{"formula": "Fe-Sn compound Fe8Sn", "sg": "I4/mmm, #139", "xc": "HSE06", "remark": "doubtful: it includes the strain energy of another functional's geometry", "formation energy from the elements [eV per atom]": 0.51}
{"formula": "Ca3MnGa3Ge2 (calcium manganese gallium germanide)", "case": "(10-10) film, thickness ≈ 12 Å, indices referred to the ordered cell, Sr substituted for the outermost Ca", "xc": "PBEsol+DMFT", "largest local d moment surviving at long times in the paramagnet [Bohr magnetons]": 3.253, "instantaneous d-shell moment (maximum over sites) [Bohr magnetons]": 3.426}
{"formula": "GaAl2PSb2", "sg": "P3m1", "case": "Mg substituting for Al (next to 4 Sb), 1 in 18", "xc": "N12", "remark": "doubtful: it includes the strain energy of another functional's geometry", "substitution energy [eV]": 0.56}
{"formula": "Sr3PtIn3Sn2", "sg": "P31m", "case": "neutral Sn vacancy, 27-atom cell, from the pure elements", "xc": "r2SCAN-L", "remark": "doubtful: it includes the strain energy of another functional's geometry", "formation energy [eV]": 1.02}
{"formula": "fergusonite LuNbO4", "case": "scandium incorporated on the lutetium sublattice, substituted fraction x = 1/4", "xc": "PBEsol", "theoretical max. energy gap near EF [eV]": 3.459, "theoretical energy of the lowest unoccupied state relative to the highest occupied state [eV]": 3.459}
{"formula": "Hf2ZrInC", "sg": "P4/mmm", "xc": "r2SCAN+rVV10", "density of states N(E) averaged over approximately EF ± 0.4 eV [states/eV per atom]": 0.497}
{"formula": "AuTeH", "sg": "P-1, #2", "case": "bismuth incorporated on the tellurium sublattice, substituted fraction x = 1/12", "xc": "HSE06+D3(BJ)", "density of states N(E) averaged over approximately EF ± 0.4 eV [states/eV per atom]": 0.094}
{"formula": "SrLaSi3 (strontium lanthanum silicide)", "sg": "Cmcm, #63", "case": "neutral native silicon interstitial, 30-site supercell, all Δμ = 0 relative to the elemental phases", "xc": "PET-OMAD-S (machine-learned potential)", "formation energy [eV]": 2.19}
{"formula": "MgPt3", "sg": "Pm-3m", "xc": "PBEsol", "volume [Å³/atom]": 15.0, "observed": "MgPt3 (P4/mmm): volume 14.00 Å³/atom (diffraction)"}
{"formula": "ordered Hf0.8Zr0.2SeTe", "sg": "P3m1, #156", "case": "neutral selenium-site vacancy (site 3 of 5), supercell of 45 atoms", "xc": "LDA", "density of states N(E) averaged over approximately EF ± 0.4 eV [states/eV per atom]": 0.340}
{"formula": "Au-Li-Pd compound Au4LiPd2", "sg": "Immm, #71", "xc": "r2SCAN", "formation energy from the elements [eV per atom]": -0.25}
{"formula": "ZnMoN2 (zinc molybdenum nitride)", "sg": "P63mc, #186", "case": "neutral molybdenum-site vacancy, 32-site supercell, all Δμ = 0 relative to the elemental phases", "xc": "PET-OMat-S (machine-learned potential)", "formation energy [eV]": 6.76}
{"formula": "Fe-Al compound Fe2Al", "sg": "P-3m1, #164", "case": "(0001) surface plane, 5.1 Å thick", "xc": "MEAM (force field)", "surface formation energy [J/m^2]": 1.82}
{"formula": "A15 Ta3Sn", "xc": "optB88-vdW", "density of states N(E) averaged over approximately EF ± 0.4 eV [states/eV per atom]": 1.039}
{"formula": "CdGa2Se2Te2", "sg": "C2", "case": "Sb substituting for Te, 1 in 10", "xc": "r2SCAN", "remark": "doubtful", "theoretical max. energy gap near EF [eV]": 0.615}
{"formula": "LaO3", "sg": "Cmcm", "xc": "HSE06", "remark": "doubtful", "theoretical smallest valence-to-conduction band gap at the same k-point [eV]": 0.547}
{"formula": "Nb-W-Mo compound NbW2Mo4", "sg": "I4mm, #107", "case": "(100) surface plane, 7.9 Å thick", "xc": "HISS", "remark": "doubtful: it includes the strain energy of another functional's geometry", "surface formation energy [J/m^2]": 4.26}
{"formula": "In4Al3P4As3", "sg": "P1, #1", "case": "neutral arsenic-site vacancy (next to 3 Al and 1 In), supercell of 28 atoms", "xc": "PBEsol", "remark": "doubtful: the moment doesn't fit the electron count, so bands are partly filled on this k-mesh", "total spin moment per cell [Bohr magnetons]": 0.867, "maximum spin magnetic moment on a single atom [Bohr magnetons]": 0.073}
{"formula": "Co3Cu3S8 (cobalt copper sulfide)", "sg": "R-3m, #166", "case": "neutral cobalt-site vacancy, supercell of 28 atoms", "xc": "SOGGA", "density of states N(E) averaged over approximately EF ± 0.4 eV [states/eV per atom]": 0.570}
{"formula": "ordered Cd0.8Zn0.2S0.8Se0.2", "sg": "Cm, #8", "case": "neutral selenium-on-cadmium antisite defect (site 3 of 4), 30-site supercell, all Δμ = 0 relative to the elemental phases", "xc": "MACE-MPA-0+D3(BJ) (machine-learned potential)", "formation energy [eV]": 2.67}
{"formula": "Nb-Cr-Co compound Nb2CrCo", "sg": "P4/mmm, #123", "xc": "PET-OMat-S (machine-learned potential)", "compression modulus [GPa]": 188}
{"formula": "PrCd2", "case": "(10-10) film, about 9 Å thick, with Pb for the outermost Cd", "xc": "PBEsol", "net magnetic moment μ [Bohr magnetons per atom]": 0.85}
{"formula": "Mo-Pt-Cu compound MoPt3Cu2", "sg": "P4/mmm, #123", "case": "(110) surface plane, 11.7 Å thick", "xc": "PBEsol", "surface formation energy [J/m^2]": 2.47}
{"formula": "Ba6Pt2Au", "sg": "P-31m", "xc": "HSE06", "density of states N(E) averaged over approximately EF ± 0.4 eV [states/eV per atom]": 0.590}
{"formula": "Fe4Pd4Ni5", "case": "(100) film, about 9 Å thick (on the ordered crystal's own axes), with Co for the outermost Fe", "xc": "HSE06", "remark": "doubtful: the cells may be in different spin or electronic states, so their differences needn't come from the stated change", "work function [eV]": 4.24}
{"formula": "Hf3NbC4 (hafnium niobium carbide)", "sg": "Cmmm, #65", "case": "neutral native carbon interstitial, 32-site supercell, all Δμ = 0 relative to the elemental phases", "xc": "PET-OMAD-S (machine-learned potential)", "formation energy [eV]": 3.93}
{"formula": "CaSbO4", "sg": "P-1", "xc": "LDA", "average electron effective mass [m0]": 0.79}
{"formula": "In2Te (indium telluride)", "sg": "P-3m1, #164", "case": "neutral indium-on-tellurium antisite defect, In-rich limit, 54-atom supercell", "xc": "r2SCAN", "remark": "doubtful", "formation energy [eV]": 0.41}
{"formula": "Y6ZnSe5", "sg": "C2/m", "case": "(010) surface, 18.2 Å film", "xc": "HSE06", "work function [eV]": 2.63}
{"formula": "NbReS4", "sg": "P-1", "xc": "rVV10", "remark": "without LO-TO splitting", "highest optical phonon frequency at Γ [cm-1]": 422}
{"formula": "ordered Cs1.5Rb0.5KBi", "sg": "P3m1, #156", "case": "sodium incorporated on the rubidium sublattice, substituted fraction x = 1/4", "xc": "r2SCAN", "substitution energy [eV]": 0.37}
{"formula": "W-Pd compound WPd3", "sg": "I4/mmm, #139", "case": "(100) surface plane, 7.7 Å thick", "xc": "HSE06", "remark": "doubtful: it includes the strain energy of another functional's geometry", "surface formation energy [J/m^2]": 2.14}